Computed values

Experiment gives SrZrO3 (Pnma) a volume of 13.79 Å³/atom (diffraction). According to r²SCAN+rVV10, orthorhombic perovskite SrZrO3 (space group Pnma) has a volume of 13.8 Å³/atom.
At the B3LYP level, CeNi2Al3 (space group P6/mmm) shows a magnetic moment of 0.16 μB/atom.
According to r²SCAN, corrected for spin-orbit coupling, AgBiP2Se6 (space group R-3) has a formation energy of -0.22 eV/atom.
At the r²SCAN0 level, Mo5Ge3 (space group P6_3/mcm) shows a volume of 15.0 Å³/atom.
Measurements on ZnTe (F-43m) find an electronic permittivity of 7.28. At the revPBE level, ZnTe (space group F-43m) shows an electronic permittivity of 8.93.
According to r2SCAN meta-GGA, Na2CdGe2S6 (space group Cc) has a formation energy of -0.81 eV/atom.
Measurements on Mo (Im-3m) find a = 3.15 Å (bcc, 298 K). According to rVV10, body-centered cubic Mo has a lattice constant a of 3.186 Å.
According to rev-vdW-DF2, RbClO3 (space group R3m) has a calculated band gap of 5.04 eV.
Experimentally, EuTiO3 (Pm-3m) has a volume of 11.91 Å³/atom (diffraction). At the r2SCAN meta-GGA level, perovskite EuTiO3 (space group Pm-3m) shows a volume of 11.9 Å³/atom.
Measurements on PdGe (Pnma) find a = 5.782, b = 3.481, c = 6.259 Å (on the paper's own axes). At the PBE+D3 level, MnP-type PdGe (space group Pnma) shows a lattice constant a of 5.766 Å, a lattice constant b of 3.540 Å and a lattice constant c of 6.251 Å.
In the lab, LaRu4Sb12 (Im-3) shows a C11 of 167.6 GPa (single crystal, 77 K, ultrasound). According to r²SCAN+D3, skutterudite LaRu4Sb12 has an isotropic shear modulus of 58.2 GPa, an isotropic Young's modulus of 148 GPa, an isotropic Poisson's ratio of 0.273, an elastic constant C11 of 218 GPa, an elastic constant C12 of 54.6 GPa and an elastic constant C13 of 54.6 GPa.
According to r²SCAN+rVV10, LiN3 (space group C2/m) has a volume of 10.4 Å³/atom.
As measured, Cs2AgBiBr6 (Fm-3m) has a C44 of 8.56 GPa (single crystal, inelastic X-ray scattering). According to vdW-DF2, Cs2AgBiBr6 double perovskite has an elastic constant C33 of 35.1 GPa, an elastic constant C44 of 6.2 GPa and an elastic constant C66 of 6.2 GPa.
In the lab, Ca3WO6 (P21/c) shows a band gap of 3.6 eV (powder, diffuse reflectance). According to vdW-DF3-opt2, double perovskite Ca3WO6 has a calculated band gap of 3.18 eV.
In experiments on FeCr2S4 (Fd-3m), the volume is 17.83 Å³/atom (diffraction). At the MS2 level, spinel FeCr2S4 (space group Fd-3m) shows a volume of 17.8 Å³/atom.
According to rVV10, orthorhombic FeSi2 has a spin moment of Fe of 0.00 μB.
Measurements on MgSiP2 (I-42d) find a = 5.72, c = 10.11 Å. According to optB86b-vdW, chalcopyrite MgSiP2 (space group I-42d) has a lattice constant a of 5.735 Å and a lattice constant c of 10.194 Å.
According to PBE+D3, CaZn2N2 (space group P-3m1) has a volume of 12.2 Å³/atom.
As measured, SrSe (Fm-3m) has a zone-centre TO phonon of 141 cm⁻¹. At the PET-MAD, harmonic, on a structure that the potential relaxed and DFT didn't level, rock-salt SrSe (space group Fm-3m) shows a TO phonon at Γ of 137 cm⁻¹.
According to r²SCAN+rVV10, Ni3V2O8 (space group Cmce) has a cohesive energy of 5.65 eV per atom.
According to LAK, NaBa2Cu3S5 (space group C2/m) has a formation energy of -1.20 eV/atom.
Experimentally, Nd3Ni13B2 (P6/mmm) has a Debye temperature of 285.9 K (from data over 0.3-300 K). At the PBE+D3 level, Nd3Ni13B2 (space group P6/mmm) shows a longitudinal speed of sound of 5.50 km/s, a transverse speed of sound of 2.99 km/s and a Debye temperature of 423 K.
According to BLYP, A15 V3Ir (space group Pm-3n) has a formation energy of -0.51 eV/atom.
As measured, Sr (Fm-3m) has a Debye temperature of 147 K (compiled low-temperature limit). According to B3LYP, Sr (space group Fm-3m) has a Debye temperature of 95.7 K.
Experimentally, PbVO3Cl (Pnma) has a band gap of 2.25 eV (powder, diffuse reflectance). At the r²SCAN0 level, PbVO3Cl (space group Pnma) (on the r2SCAN+rVV10 structure) shows a calculated least direct gap of 4.25 eV.
Experimentally, CrB2 (P6/mmm) has a volume of 7.82 Å³/atom (diffraction). At the HSE06+D3 level, AlB2-type CrB2 shows a volume of 7.7 Å³/atom.
In experiments on Mn2VGa (Fm-3m), a = 6.095 Å (diffraction). At the revPBE level, Heusler Mn2VGa (space group Fm-3m) shows a lattice constant a of 5.854 Å.
In experiments on PtGe (Pnma), the formation enthalpy is -91 kJ/mol, or -0.47 eV per atom (by direct synthesis calorimetry). At the OFR2 level, MnP-type PtGe (space group Pnma) shows a formation energy of -0.47 eV/atom.
Experiment gives CdTe (F-43m) a static permittivity of 10.4 (single crystal, 293 K, polished on pitch, infrared reflectivity). According to HSE06 hybrid DFT, sphalerite-type CdTe has a static dielectric constant of 10.3.
Experiment gives LiTaO3 (R3c) a formation enthalpy of -1419.2 kJ/mol, or -2.9418 eV/atom (hexagonal, 298 K). According to vdW-DF2, LiNbO3-type LiTaO3 has a formation energy of -3.06 eV/atom.
At the PET-OMAD, harmonic, on a structure that the potential relaxed and DFT didn't level, Be (space group P63/mmc) (remark: the same as without the splitting, since it has no polar mode) shows a highest phonon at Γ with LO-TO splitting of 701 cm⁻¹.
In the lab, V5O9 (P-1) shows a formation enthalpy of -3380.4 kJ/mol (298 K). According to HSE06+D3, Magnéli phase V5O9 (space group P-1) has a formation energy of -2.60 eV/atom.